Computed values

Q: What does DFT (r2SCAN) give for HfTiAg₁₀ [I4/mmm, No. 139] (+0.5% axial strain in the [001] direction)?
A: The average lateral strain is -0.212 %.

Task: estimate the HISS result for C₁₁H₁₇NS₃ [P1, No. 1].
Answer: computed smallest direct gap 4.789 eV

Task: estimate the BEEF-vdW result for MgZnPt₆ [Fm3̄m, No. 225] ((111) in-plane biaxial strain of -2.4%, no out-of-plane cell relaxation).
Answer: DOS near E_F (about ±0.2 eV) 0.912 states/eV per atom, elastic strain energy 25.54 meV/atom and average in-plane stress (σ_xx + σ_yy)/2 (tensile > 0) -11.79 GPa

Task: estimate the rVV10 result for 1T-platinum disulphide (+2.25% shear, axes [112̄0] and [0001]).
Answer: computed smallest direct gap 0.623 eV

Task: estimate the hybrid DFT (HSE06) result for Sc₄CSeS₂ [P1̄, No. 2] (under biaxial strain of -2.4% in the (001) plane).
Answer: computed electronic band gap 0.00 eV

Task: estimate the hybrid DFT (HSE06) result for ZrHf₂GeO₈ [Cm, No. 8] (fixed ZrTi₂GeO₈ cell).
Answer: computed electronic band gap 5.99 eV

Task: estimate the r²SCAN+rVV10 result for magnesium metagermanate ilmenite (-0.5% axial strain in the [0001] direction).
Answer: effective mass of electrons 0.35 m0

Q: What does rev-vdW-DF2 give for SrMgPF [P4/nmm, No. 129]?
A: The lowest zone-center optical phonon frequency (negative if imaginary) is 79.06 1/cm.

Q: What does vdW-DF3-opt1 give for PrMo₂Si₂C [P4/mmm, No. 123]?
A: The mean atomic volume is 16.0 Å3/atom.
Measurements on it find a volume of 16.01 Å³/atom (295 K, diffraction).

Q: What does LAK give for Sr₂TiOsO₆ [Fm3̄m, No. 225]?
A: The DOS near E_F (about ±0.2 eV) is 0.562 states/eV per atom.

Task: estimate the hybrid DFT (HSE06) result for Fr₂HfCl₆ [P3̄m1, No. 164].
Answer: enthalpy of formation -2.12 eV/atom

Task: estimate the hybrid DFT (HSE06) result for K2TlPO4 [Imm2] (-1.5% biaxial strain in the (001) plane).
Answer: maximum first-shell bond length around oxygen 1.549 Å and strain along the (001) plane normal 0.892 %

Task: estimate the hybrid DFT (HSE06) result for Zr₄C₃P [R3̄m, No. 166].
Answer: DOS near E_F (about ±0.2 eV) 0.128 states/eV per atom, G_H 152.3 GPa, modulus of elasticity (Hill average) 367.3 GPa, C11 401.9 GPa, C12 108.3 GPa and C13 115.2 GPa

Task: estimate the MACE-MPA-0 (machine-learned potential) result for CuGa3As2Se2 [P-4m2].
Answer: bulk modulus B_0 60 GPa

Task: estimate the DFT (LDA) result for Y4Sb3Bi [Fmmm].
Answer: DOS near E_F (about ±0.4 eV) 0.151 states/eV per atom

Task: estimate the WC result for Y2OsPt3Si4 [P-4m2] (+2.4% biaxial strain in the (001) plane).
Answer: DOS near E_F (about ±0.2 eV) 0.319 states/eV per atom

Task: estimate the DFT (PBEsol) result for Ni3Co7 [C2/m].
Answer: magnetic moment 1.32 μB per atom

Q: What does DFT (PBEsol) give for ScInBr₆ [Fm3̄m, No. 225]?
A: The bulk modulus B_0 is 35 GPa.

Q: What does hybrid DFT (HSE06) give for Na₃NpO₄ [Fmmm, No. 69]?
A: The computed electronic band gap is 0.18 eV.

Q: What does DFT (PBEsol) give for dinickel orthosilicate spinel (-0.5% axial strain in the [111] direction) (remark: doubtful)?
A: The m_h* (harmonic average over directions) is 1.456 m0.

Task: estimate the DFT (PBEsol) result for HfPd [P4/nmm, No. 129] (under biaxial strain of +1.5% in the (110) plane).
Answer: computed electronic band gap 0.00 eV

Q: What does hybrid DFT (HSE06) give for TiV₂NbO₈ [P2/m, No. 10]?
A: The computed electronic band gap is 0.00 eV.

Q: What does MS-B86bl give for ZrTiVTe6 [Cm] (remark: not the ground state; doubtful: it includes the strain energy of another functional's geometry)?
A: The enthalpy of formation is -0.66 eV/atom.

Q: What does r²SCAN+rVV10 give for CrMg3 [I4/mmm]?
A: The magnetic moment is 1.07 μB per atom.

Task: estimate the optB86b-vdW result for NiO₂F [C222₁, No. 20].
Answer: DOS near E_F (about ±0.2 eV) 0.560 states/eV per atom

Task: estimate the r²SCAN-L result for C22F14 [P21/c] (-3% biaxial strain in the (010) plane, other dimensions held).
Answer: computed electronic band gap 0.61 eV
Measurements on C22F14 (P21/c) find an optical gap of 1.78 eV (film, spectroscopic ellipsometry).

Task: estimate the BEEF-vdW result for Ga₆TeSe₂S₃ [P3m1, No. 156].
Answer: mean atomic volume 26.4 Å3/atom

Q: What does rev-vdW-DF2 give for Pt₂Ni₃AgAl₆ [Amm2, No. 38]?
A: The DOS near E_F (about ±0.4 eV) is 0.332 states/eV per atom.

Q: What does DFT (LDA) give for MnPtPdZn [F-43m] (at 4 GPa)?
A: The computed electronic band gap is 0.00 eV.

Task: estimate the MS0 result for CoPtCu2Al4 [P4mm] (remark: doubtful: it includes the strain energy of another functional's geometry).
Answer: enthalpy of formation -0.59 eV/atom

Q: What does DFT (LDA) give for AlGa₃S₄Br₄ [Cm, No. 8]?
A: The mean atomic volume is 23.9 Å3/atom.

Task: estimate the MACE-MPA-0 (machine-learned potential) result for MnCo2Al3 [P4/mmm].
Answer: lowest zone-center optical phonon frequency (negative if imaginary) 144.0 1/cm